Q: What does PET-OMat-S (machine-learned potential) give for Cu3Au-type TiPt$_{3}$?
A: The atomic volume is 15.3 A^3/atom.
As measured, TiPt3 (Pm-3m) has a volume of 14.80 Å³/atom (diffraction).

Task: estimate the revTPSS result for monoclinic ordered Al$_{0.5}$In$_{1.5}$SnS in C2 (remark: doubtful: it includes the strain energy of another functional's geometry).
Answer: formation energy per atom -0.17 eV/atom